Formula & Symmetry & Functional & Cell volume per atom [A^3/atom] & measured \\
\hline
monoclinic tantalum ditelluride & C2/m & r2SCAN+D4 & 27.1 & volume = 26.32 Å³/atom (diffraction) \\
Ni2Pt8Cu3Zn2Al & P4/mmm & r2SCAN & 13.6 & - \\
CuGa$_{2}$TaN$_{4}$ & Pmn2$_{1}$ & r2SCAN & 12.0 & - \\
NaBaZrSbO$_{6}$ & P4$_{2}$/mmc & r2SCAN & 13.5 & - \\